DFT (PBEsol) run on RuIrCo₃, (010) thin film, with a thickness of about 7 Å, orientation given in the ordered crystal's own axes finished: cell length a = 2.574 angstrom, unit-cell parameter b = 12.69 angstrom, ⟨d_NN⟩ = 2.447 angstrom, thickness between the outermost atoms = 5.207 angstrom
DFT (r2SCAN) run on Mg₄Zn₃CdTe₈ in C2 finished: mean atomic volume = 31.9 Å³/atom
DFT (r2SCAN) run on Heusler Co₂MnGa, Al atom occupying a Mn lattice site (AlMn), on 1 of 8 sublattice sites finished: mean density of states in a window of roughly ±0.4 eV centred on E_F = 0.784 states/eV per atom, spin polarisation in the vicinity of the Fermi level = 5.85 %, total magnetization of the cell = 32.2 μ_B, largest atomic spin magnetic moment = 3.102 μ_B
DFT (r2SCAN) run on Pt₉Pd₂Zn in P4/mmm finished: mean density of states in a window of roughly ±0.4 eV centred on E_F = 1.146 states/eV per atom
DFT (r2SCAN) run on stannite-type Cu₂HgSnTe₄, Cr atom occupying a Hg lattice site (CrHg), on 1 of 4 sublattice sites finished: cell length a = 6.233 angstrom, c-axis length = 12.35 angstrom, average distance from the dopant site to its 4 nearest neighbors = 2.726 angstrom, relative change in volume per atom = -0.977 %
MVS run on Sc₄PtNi₂Au (112̄0) surface in R3̄m, 11.4 Å slab finished: mean density of states in a window of roughly ±0.2 eV centred on E_F = 0.692 states/eV per atom
DFT (r2SCAN) run on Au₄InSn₂ in Pbam, Pt atom occupying an Au lattice site (PtAu) (next to 2 Au, 2 In and 3 Sn), on 1 of 16 sublattice sites (remark: doubtful) finished: mean density of states in a window of roughly ±0.4 eV centred on E_F = 0.297 states/eV per atom
r²SCAN-L run on YScN2 in I41/amd finished: hole effective mass (harmonic mean over directions) = 0.390 m0
DFT (r2SCAN) run on Y₂Sc₄Al₃InN₁₀ in C2/m finished: mean atomic volume = 11.3 Å³/atom
r²SCAN+D3(BJ) run on InGa5S6 in P3m1, Al substituting for In, 1 in 4 finished: ΔE_sub = -1.02 eV
optB88-vdW run on Pt₂Au₃Ag₂ (0 0 1) surface in C2/m, 17.0 Å slab finished: computed band gap = 0.00 eV
DFT (r2SCAN) run on CdZn₄O₅ (1 0 0) surface in I4̄, 11.0 Å slab finished: surface energy γ = 1.52 J/m^2
PET-OMat-S (machine-learned potential) run on chalcopyrite cadmium tin diarsenide, Mo atom occupying a Cd lattice site (MoCd), on 1 of 8 sublattice sites finished: ΔE_sub = 2.01 eV
PET-OMat-S (machine-learned potential) run on CsTlTaCl₆ in P3m1 finished: highest Gamma-point phonon wavenumber of the calculated cell = 320.3 cm⁻¹
hybrid DFT (HSE06) run on CoNiCu₃ (1 1 0) surface in I4mm, 5.3 Å slab (remark: doubtful: it includes the strain energy of another functional's geometry) finished: surface energy γ = 1.38 J/m^2
DFT (PBEsol) run on TiCu₂ (101̄0) surface in P6/mmm, 7.3 Å slab finished: mean density of states in a window of roughly ±0.2 eV centred on E_F = 1.020 states/eV per atom
PET-OMat-S (machine-learned potential) run on LiAuS₂ (1 0 0) surface in C2/m, 16.8 Å slab finished: surface energy γ = 0.15 J/m^2
DFT (PBEsol) run on Yb₂PdPt₅ in I4/mmm finished: ΔH_f = -0.73 eV/atom
hybrid DFT (HSE06) run on BaSr2IrO6 in C2/m finished: net magnetic moment μ = 0.30 μB per atom
r²SCAN+D3(BJ) run on InGaAl2S4Se2 in Cm finished: mean atomic volume = 22.1 Å³/atom
DFT-LDA run on Sc5NO5 in C2/m, (100) surface, 14.0 Å film finished: work function Φ = 2.67 eV
DFT (PBEsol) run on caesium lead bromide (CsPbBr₃) in Cmcm finished: mean atomic volume = 37.2 Å³/atom [measured: CsPbBr3 (Pnma): volume 39.83 Å³/atom (diffraction)]
SevenNet-0 (machine-learned potential) run on CdHgSe₂ (0 1 0) surface in Cm, 4.3 Å slab finished: surface energy γ = 0.14 J/m^2
DFT (PBEsol) run on Ca₂Sc₂Sb₂P in I4/mmm, neutral P-on-Sb antisite defect (PSb), 35 atoms per supercell, pure elements as reference finished: E_form = 0.20 eV